DFT results

With SevenNet-0 (machine-learned potential), we obtain for KIrTe2 [P-3m1] a c44 of 12.60 GPa, a polycrystalline Poisson's ratio ν (Hill average) of 0.355, a longitudinal wave speed cL in a polycrystal of 2.941 km s⁻¹, an aggregate shear-wave velocity VS of 1.395 km s⁻¹ and a Debye temperature from elastic constants of 151.5 K.
With PET-OMat-S (machine-learned potential), we obtain for Mo4Ru5Al [P4/mmm] a c44 of 139.3 GPa, a polycrystalline Poisson's ratio ν (Hill average) of 0.320, a longitudinal wave speed cL in a polycrystal of 6.108 km s⁻¹, an aggregate shear-wave velocity VS of 3.140 km s⁻¹ and a Debye temperature from elastic constants of 428.7 K.
With PET-OMat-S (machine-learned potential), we obtain for Mn3Ir [I4/mmm] a c44 of 159.2 GPa, a polycrystalline Poisson's ratio ν (Hill average) of 0.208, a longitudinal wave speed cL in a polycrystal of 4.873 km s⁻¹, an aggregate shear-wave velocity VS of 2.958 km s⁻¹ and a Debye temperature from elastic constants of 417.8 K.
With MACE-MPA-0 (machine-learned potential), we obtain for V4Mo3 [R-3m] a c44 of 101.2 GPa, a polycrystalline Poisson's ratio ν (Hill average) of 0.382, a longitudinal wave speed cL in a polycrystal of 6.524 km s⁻¹, an aggregate shear-wave velocity VS of 2.850 km s⁻¹ and a Debye temperature from elastic constants of 393.5 K.
With MACE-MPA-0 (machine-learned potential), we obtain for TiMnAu6 [P4/mmm] a c44 of 37.96 GPa, a polycrystalline Poisson's ratio ν (Hill average) of 0.412, a longitudinal wave speed cL in a polycrystal of 3.237 km s⁻¹, an aggregate shear-wave velocity VS of 1.254 km s⁻¹ and a Debye temperature from elastic constants of 162.6 K.
With r²SCAN, we obtain for Na2Cd2PSb [R3m] a c44 of 24.89 GPa, a polycrystalline Poisson's ratio ν (Hill average) of 0.283, a longitudinal wave speed cL in a polycrystal of 3.881 km s⁻¹, an aggregate shear-wave velocity VS of 2.135 km s⁻¹ and a Debye temperature from elastic constants of 243.3 K.
Calculations on ZrN [P-62m] with MACE-MPA-0 (machine-learned potential) yield a c44 of 81.82 GPa and a polycrystalline Poisson's ratio ν (Hill average) of 0.313. When ZrN (Fm-3m) is measured, the Poisson's ratio is 0.26.
Calculations on TaAu3 [P-6m2] with PET-OMat-S (machine-learned potential) yield a c44 of 36.26 GPa, a polycrystalline Poisson's ratio ν (Hill average) of 0.406, a longitudinal wave speed cL in a polycrystal of 3.254 km s⁻¹, an aggregate shear-wave velocity VS of 1.298 km s⁻¹ and a Debye temperature from elastic constants of 166.8 K.
With GFN1-xTB (tight binding), we obtain for In4GaScN6 [P3] a c44 of 17.98 GPa, a polycrystalline Poisson's ratio ν (Hill average) of 0.344, a longitudinal wave speed cL in a polycrystal of 4.112 km s⁻¹, an aggregate shear-wave velocity VS of 2.003 km s⁻¹ and a Debye temperature from elastic constants of 279.8 K.
With MACE-MPA-0 (machine-learned potential), we obtain for BaPdP [P63/mmc] a c44 of 24.78 GPa, a polycrystalline Poisson's ratio ν (Hill average) of 0.320, a longitudinal wave speed cL in a polycrystal of 4.083 km s⁻¹, an aggregate shear-wave velocity VS of 2.102 km s⁻¹ and a Debye temperature from elastic constants of 241.2 K.
Calculations on face-centered cubic titanium with r²SCAN yield a c44 of 66.38 GPa, a polycrystalline Poisson's ratio ν (Hill average) of 0.345, a longitudinal wave speed cL in a polycrystal of 6.027 km s⁻¹, an aggregate shear-wave velocity VS of 2.934 km s⁻¹ and a Debye temperature from elastic constants of 379.1 K. As measured, Ti (P63/mmc) has a Poisson's ratio of 0.32 (polycrystal, 295 K), a transverse speed of sound of 3.1 km/s (iodide titanium crystal bar) and a Debye temperature of 420 K (compiled low-temperature limit). As measured, Ti (phase not stated) has a longitudinal speed of sound of 6070 m/s (polycrystal, 293 K, isotropic, unbounded solid).
With PET-OMat-S (machine-learned potential), we obtain for CaPd2SiP [I4mm] a c44 of 45.87 GPa, a polycrystalline Poisson's ratio ν (Hill average) of 0.337, a longitudinal wave speed cL in a polycrystal of 5.157 km s⁻¹, an aggregate shear-wave velocity VS of 2.560 km s⁻¹ and a Debye temperature from elastic constants of 330.8 K.
With SevenNet-l3i5 (machine-learned potential), we obtain for NbTaSi3C5 [P3m1] a c44 of 45.74 GPa, a polycrystalline Poisson's ratio ν (Hill average) of 0.336, a longitudinal wave speed cL in a polycrystal of 7.035 km s⁻¹, an aggregate shear-wave velocity VS of 3.497 km s⁻¹ and a Debye temperature from elastic constants of 510.9 K.
With MACE-MPA-0 (machine-learned potential), we obtain for TaCoAg2Al4 [P4/mmm] a c44 of 34.14 GPa, a polycrystalline Poisson's ratio ν (Hill average) of 0.364, a longitudinal wave speed cL in a polycrystal of 4.930 km s⁻¹, an aggregate shear-wave velocity VS of 2.281 km s⁻¹ and a Debye temperature from elastic constants of 307.5 K.
Calculations on CaNiCl4 [I4/mcm] with MACE-MPA-0 (machine-learned potential) yield a c44 of 3.74 GPa, a polycrystalline Poisson's ratio ν (Hill average) of 0.406, a longitudinal wave speed cL in a polycrystal of 3.950 km s⁻¹, an aggregate shear-wave velocity VS of 1.572 km s⁻¹ and a Debye temperature from elastic constants of 185.3 K.
With PET-OMat-S (machine-learned potential), we obtain for Ba2SnBi5 [I4mm] (in the Ba2AlBi5 lattice) a c44 of 12.34 GPa, a polycrystalline Poisson's ratio ν (Hill average) of 0.346, a longitudinal wave speed cL in a polycrystal of 2.315 km s⁻¹, an aggregate shear-wave velocity VS of 1.125 km s⁻¹ and a Debye temperature from elastic constants of 115.3 K.
With SevenNet-0+D3(BJ) (machine-learned potential), we obtain for KTaO2 [P63/mmc] a c44 of 44.27 GPa, a polycrystalline Poisson's ratio ν (Hill average) of 0.332, a longitudinal wave speed cL in a polycrystal of 5.255 km s⁻¹, an aggregate shear-wave velocity VS of 2.634 km s⁻¹ and a Debye temperature from elastic constants of 373.9 K.
With SevenNet-0 (machine-learned potential), we obtain for Cs2Zn2SbP [P-6m2] a c44 of 6.75 GPa, a polycrystalline Poisson's ratio ν (Hill average) of 0.306, a longitudinal wave speed cL in a polycrystal of 2.748 km s⁻¹, an aggregate shear-wave velocity VS of 1.452 km s⁻¹ and a Debye temperature from elastic constants of 150.3 K.
Calculations on Zr2CoSi3 [P63/mmc] with SevenNet-0 (machine-learned potential) yield a c44 of 64.15 GPa, a polycrystalline Poisson's ratio ν (Hill average) of 0.323, a longitudinal wave speed cL in a polycrystal of 6.522 km s⁻¹, an aggregate shear-wave velocity VS of 3.338 km s⁻¹ and a Debye temperature from elastic constants of 456.8 K.
Calculations on Pb2Lu2O5 [P4/mmm] (in the Ba2Lu2O5 lattice) with GGA-PBEsol yield a c44 of 22.22 GPa.
With PET-MAD-S 1.6 (machine-learned potential), we obtain for La2Au6Tl [P-3m1] a c44 of 28.19 GPa, a polycrystalline Poisson's ratio ν (Hill average) of 0.408, a longitudinal wave speed cL in a polycrystal of 2.838 km s⁻¹, an aggregate shear-wave velocity VS of 1.119 km s⁻¹ and a Debye temperature from elastic constants of 132.7 K.
Calculations on RuNi2Ga [P4/mmm] with MACE-MPA-0 (machine-learned potential) yield a c44 of 97.33 GPa and a polycrystalline Poisson's ratio ν (Hill average) of 0.334.
Calculations on Zr3Pd4Sb2As2 [I-42m] with MACE-MPA-0 (machine-learned potential) yield a c44 of 21.57 GPa, a polycrystalline Poisson's ratio ν (Hill average) of 0.371, a longitudinal wave speed cL in a polycrystal of 3.833 km s⁻¹, an aggregate shear-wave velocity VS of 1.736 km s⁻¹ and a Debye temperature from elastic constants of 209.1 K.
Calculations on RbCuF6 [R-3] with r²SCAN yield a c44 of 3.59 GPa, a polycrystalline Poisson's ratio ν (Hill average) of 0.336, a longitudinal wave speed cL in a polycrystal of 2.788 km s⁻¹, an aggregate shear-wave velocity VS of 1.385 km s⁻¹ and a Debye temperature from elastic constants of 189.1 K.
With SevenNet-l3i5 (machine-learned potential), we obtain for CuAuSn6 [R-3] a c44 of 4.77 GPa, a polycrystalline Poisson's ratio ν (Hill average) of 0.450, a longitudinal wave speed cL in a polycrystal of 2.654 km s⁻¹, an aggregate shear-wave velocity VS of 0.800 km s⁻¹ and a Debye temperature from elastic constants of 92.43 K.
Calculations on Fe2Co3Al [P-3m1] with MACE-MPA-0 (machine-learned potential) yield a c44 of 91.41 GPa, a polycrystalline Poisson's ratio ν (Hill average) of 0.288, a longitudinal wave speed cL in a polycrystal of 6.880 km s⁻¹, an aggregate shear-wave velocity VS of 3.751 km s⁻¹ and a Debye temperature from elastic constants of 549.0 K.
Calculations on Ca2VInAl2S8 [P-42m] with HSE yield a c44 of 13.03 GPa, a largest atomic spin magnetic moment of 1.847 μB, a polycrystalline Poisson's ratio ν (Hill average) of 0.294, a longitudinal wave speed cL in a polycrystal of 4.743 km s⁻¹, an aggregate shear-wave velocity VS of 2.564 km s⁻¹ and a Debye temperature from elastic constants of 299.0 K.
Calculations on ZrVFe2Ir2Ga2 [P-4m2] with MACE-MPA-0 (machine-learned potential) yield a c44 of 87.41 GPa, a polycrystalline Poisson's ratio ν (Hill average) of 0.356, a longitudinal wave speed cL in a polycrystal of 4.734 km s⁻¹, an aggregate shear-wave velocity VS of 2.241 km s⁻¹ and a Debye temperature from elastic constants of 309.7 K.
With MACE-MPA-0 (machine-learned potential), we obtain for Nb2Co3Ag2 [R3m] a c44 of 33.67 GPa, a polycrystalline Poisson's ratio ν (Hill average) of 0.406, a longitudinal wave speed cL in a polycrystal of 4.393 km s⁻¹, an aggregate shear-wave velocity VS of 1.748 km s⁻¹ and a Debye temperature from elastic constants of 237.6 K.
With SevenNet-l3i5 (machine-learned potential), we obtain for NaAlSiSe4 [I-4] a c44 of 11.55 GPa, a polycrystalline Poisson's ratio ν (Hill average) of 0.325, a longitudinal wave speed cL in a polycrystal of 3.254 km s⁻¹, an aggregate shear-wave velocity VS of 1.659 km s⁻¹ and a Debye temperature from elastic constants of 181.5 K.
Calculations on ZrPd2In [P4/mmm] with MACE-MPA-0 (machine-learned potential) yield a c44 of 31.40 GPa, a polycrystalline Poisson's ratio ν (Hill average) of 0.395, a longitudinal wave speed cL in a polycrystal of 3.285 km s⁻¹, an aggregate shear-wave velocity VS of 1.370 km s⁻¹ and a Debye temperature from elastic constants of 173.8 K. Experiment gives ZrPd2In (Fm-3m) a Debye temperature of 221 K (polycrystal, calorimetric, T^3 term of low-temperature heat capacity in 5 kOe).
With PET-OMat-S (machine-learned potential), we obtain for Cd3Hg3S2Te4 [P3m1] a c44 of 11.64 GPa, a polycrystalline Poisson's ratio ν (Hill average) of 0.345, a longitudinal wave speed cL in a polycrystal of 2.951 km s⁻¹, an aggregate shear-wave velocity VS of 1.437 km s⁻¹ and a Debye temperature from elastic constants of 149.6 K.